Simulation summary

At the DFT-LDA level, Na2O in Fm-3m shows a V/N of 13 Å³ per atom. Measurements on it find a volume of 14.25 Å³/atom (diffraction).
According to AM05, B<sub>6</sub>Ca in Pm-3m has an isotropic modulus of rigidity of 84.0 GPa, an isotropic modulus of elasticity E of 213 GPa, an orientation-averaged Poisson's ratio of 0.267, an elastic tensor component C<sub>11</sub> of 443 GPa, an elastic tensor component C<sub>12</sub> of 7.2 GPa and an elastic tensor component C<sub>13</sub> of 7.2 GPa. In the lab, B6Ca (Pm-3m) shows a Young's modulus of 451.11 GPa (293 K).
At the r2SCAN+D4 level, chalcopyrite AgFeSe<sub>2</sub> in I-42d shows a m<sub>spin</sub>(Fe) of 3.43 Bohr magnetons.
According to DFT (PBE), A15 V3Ir in Pm-3n has an enthalpy of formation of -0.5 eV per atom.